{"compound": "WRh₃", "space_group": "P6₃/mmc", "method": "AM05", "mean atomic volume [Å³ per atom]": 13.8, "experimental value": "volume 14.00 Å³/atom (diffraction)"}
{"compound": "antiperovskite Ca₃SnO", "method": "rev-vdW-DF2", "mean atomic volume [Å³ per atom]": 22.4, "experimental value": "volume 22.59 Å³/atom (diffraction)"}
{"compound": "Co₃GeAl₂", "space_group": "P4/mmm", "method": "PET-OMat-S (machine-learned potential)", "mean atomic volume [Å³ per atom]": 11.8}
{"compound": "ordered In₀.₈Ga₀.₂As₀.₆Sb₀.₄", "space_group": "R3m", "system": "pressurized to 6 GPa", "method": "PET-OMat-S (machine-learned potential)", "mean atomic volume [Å³ per atom]": 28.0}
{"compound": "NaAg₂BiCl₆", "space_group": "R3", "method": "r²SCAN", "mean atomic volume [Å³ per atom]": 26.1}
{"compound": "Ti₃MoRu₂", "space_group": "P4/mmm", "method": "GGA-PBEsol", "mean atomic volume [Å³ per atom]": 14.5}
{"compound": "ordered MgSiP₀.₅As₁.₅", "space_group": "C2", "method": "HSE", "mean atomic volume [Å³ per atom]": 22.6}
{"compound": "ordered CdS₀.₂₅Te₀.₇₅", "space_group": "I-42m", "method": "HSE", "mean atomic volume [Å³ per atom]": 32.6}